optB88-vdW gives the (110) surface of AgAu$_{8}$Pd$_{2}$ (C2/m, No. 12) (7.8 Å slab) a density of states within about 0.2 eV of the Fermi level of 0.277 states/eV per atom.
DFT-PBEsol gives a (100) thin film of ZrMgSb (thickness t ≈ 11 Å (ordered-cell indices), Cd substitution at the outermost Mg sites) a density of states within about 0.2 eV of the Fermi level of 0.440 states/eV per atom.
hybrid DFT (HSE06) predicts that ordered Cs$_{0.5}$Li$_{0.5}$CuBr$_{2}$ (I222, No. 23) has a lattice constant a of 6.750 Å, a lattice constant c of 9.360 Å, a density of 3.550 g/cm³, a mean distance to the nearest neighbour of 2.498 Å and a mean distance from Cu to its 3 nearest neighbours of 2.416 Å.
hybrid DFT (HSE06) predicts that AgNi$_{2}$Pd$_{3}$V$_{6}$ (C2/m, No. 12) has a volume of 13.2 Å³ per atom.
DFT (r2SCAN) predicts that S substituting for Cl in CsMgTlCl6 (P312) (1 in 18) has a calculated widest gap near the Fermi level of 3.085 eV and a calculated gap between filled and empty levels of 1.271 eV.
PET-OMAD-S+D3(BJ) (machine-learned potential) predicts that ordered Mg$_{0.5}$Zn$_{0.5}$O (Pmmn, No. 59) has a shear modulus (Hill average) of 99.74 GPa, a Young's modulus (Hill average) of 254.8 GPa, a Poisson's ratio (Hill average) of 0.277, a longitudinal speed of sound in a polycrystal of 7.732 km/s, a transverse speed of sound in a polycrystal of 4.292 km/s and an elastic Debye temperature of 676.1 K.
DFT (r2SCAN) predicts that a Rh atom occupying an Ir lattice site in PtIr (P4/nmm, No. 129) (1 of 16 replaced) has a lattice constant a of 2.742 Å, a lattice constant c of 7.848 Å, a mean distance from the doped site to its 12 nearest neighbours of 2.720 Å and a change in volume per atom of -0.120 %.
DFT (r2SCAN) gives NbRhCoGa (F-43m) (remark: doubtful: it includes the strain energy of another functional's geometry) an energy of formation of -0.50 eV per atom.
DFT-PBEsol predicts that Cs2UO2Cl4 (C2/m) has a lattice constant a of 11.87 Å, a lattice constant b of 7.606 Å, a lattice constant c of 5.814 Å and a β of the conventional cell of 101.0 °. When it is measured, a = 11.929, b = 7.704, c = 5.816 Å (X-ray diffraction, on the paper's own axes).
DFT (r2SCAN) gives WTaN$_{2}$ (P3m1, No. 156) a volume of 12.4 Å³ per atom.
DFT (LDA) predicts that BiScO$_{4}$ (Cmmm, No. 65) has a volume of 12.5 Å³ per atom.
HSE03 gives the (10$\bar{1}$0) surface of Cu$_{2}$LaMg (P6$_{3}$/mmc, No. 194) (4.0 Å slab) a calculated band gap of 0.00 eV.
N12 predicts that a Pb atom occupying a Ge lattice site (next to 2 Ge, 4 Hf and 3 Zr) in ordered Hf$_{0.5}$Zr$_{0.5}$Ge (Pmc2$_{1}$, No. 26) (1 of 16 replaced) (remark: doubtful: it includes the strain energy of another functional's geometry) has a substitution energy of 2.61 eV.
MS-B86bl predicts that a 2D sheet of SnPdS$_{4}$ (P2/m, No. 10) (1L) has an electron affinity of 5.11 eV.
DFT-PBEsol gives the (010) surface of Ag$_{2}$H$_{2}$F$_{5}$ (Immm, No. 71) (7.2 Å slab) a surface energy of 0.14 J/m².
DFT (r2SCAN) gives a Cd atom occupying an Au lattice site in AuMg$_{2}$Ba (R3m, No. 160) (1 of 8 replaced) a lattice constant a of 4.837 Å, a lattice constant c of 18.22 Å, a mean distance from the doped site to its 7 nearest neighbours of 3.052 Å and a change in volume per atom of 1.290 %.
EAM (force field) predicts that the (100) surface of Ni$_{4}$Pd$_{3}$Pt (I4/mmm, No. 139) (9.4 Å slab) has a surface energy of 1.83 J/m².
MACE-MPA-0+D3(BJ) (machine-learned potential) gives CaB2SiO6 (R-3) a shear modulus (Hill average) of 83.61 GPa, a Young's modulus (Hill average) of 211.8 GPa, an elastic constant C11 of 385.0 GPa, an elastic constant C12 of 97.22 GPa, an elastic constant C13 of 80.33 GPa and an elastic constant C33 of 175.7 GPa.
DFT (r2SCAN) gives CrVTa$_{8}$C$_{8}$ (P4/m, No. 83) a net moment of 0.14 μB per atom.
PET-MAD-S 1.6 (machine-learned potential) gives a neutral vacancy on the N sublattice in famatinite-type In$_{0.25}$Ga$_{0.75}$N (supercell size: 32 atoms, reference: pure elements) a defect formation energy of 2.18 eV.
DFT (r2SCAN) predicts that the (110) surface of RuW$_{2}$Ta$_{3}$ (P4/mmm, No. 123) (6.8 Å slab) has a density of states within about 0.2 eV of the Fermi level of 0.946 states/eV per atom.
DFT (r2SCAN) gives a (001) thin film of lead sesquioxide (roughly 9 angstroms thick) an electron affinity of 4.31 eV.
SG4 predicts that the (110) surface of TaIrGe (F-43m) (12.6 Å film) (remark: doubtful: it includes the strain energy of another functional's geometry) has a surface energy of 2.70 J/m².
hybrid DFT (HSE06) gives Bi$_{4}$SnSc$_{5}$ (I4/m, No. 87) (remark: doubtful: it includes the strain energy of another functional's geometry) an energy of formation of -0.78 eV per atom.
DFT (r2SCAN) gives a neutral native Ag interstitial in AgPt$_{2}$Mg$_{4}$ (R$\bar{3}$m, No. 166) (28-atom supercell) a largest shift of a host atom of 0.212 Å.
PET-OMAD-S (machine-learned potential) gives ordered K$_{0.5}$Na$_{0.5}$CaBr$_{3}$ (R3, No. 146) an elastic constant C44 of 12.75 GPa, a highest zone-centre vibration of the computed cell of 200.6 cm⁻¹, a Poisson's ratio (Hill average) of 0.306, a longitudinal speed of sound in a polycrystal of 3.295 km/s, a transverse speed of sound in a polycrystal of 1.741 km/s and an elastic Debye temperature of 181.9 K.
hybrid DFT (HSE06) predicts that Al$_{5}$Co$_{2}$ (P6$_{3}$/mmc, No. 194) has a density of states within about 0.4 eV of the Fermi level of 0.148 states/eV per atom.
r2SCAN-L gives AuIr$_{2}$Lu$_{2}$YMg$_{3}$ (Amm2, No. 38) a density of states within about 0.4 eV of the Fermi level of 0.577 states/eV per atom.
hybrid DFT (HSE06) predicts that Ti3InS6 (P-3m1) has a density of states within about 0.4 eV of the Fermi level of 0.289 states/eV per atom.
SOGGA predicts that GaAuSr$_{4}$ (P4/mmm, No. 123) (remark: doubtful: it includes the strain energy of another functional's geometry) has an energy of formation of -0.33 eV per atom.
DFT (r2SCAN) predicts that an Ag atom occupying a Ti lattice site in In$_{5}$Ti$_{2}$ (P4/mbm, No. 127) (1 of 8 replaced) has a substitution energy of 1.37 eV.
DFT (r2SCAN) gives a Pb atom occupying a Si lattice site in chalcopyrite-type zinc silicon phosphide (1 of 8 replaced) a substitution energy of 1.72 eV.